Experimentally, La(CN2)Cl (P21/m) has a volume of 15.92 Å³/atom (diffraction). r2SCAN gives La(CN2)Cl (P2_1/m) a volume per atom of 16.1 Å³ per atom.
r2SCAN gives LiNiRhGa4 (P4/mmm) an enthalpy of formation of -0.49 eV/atom.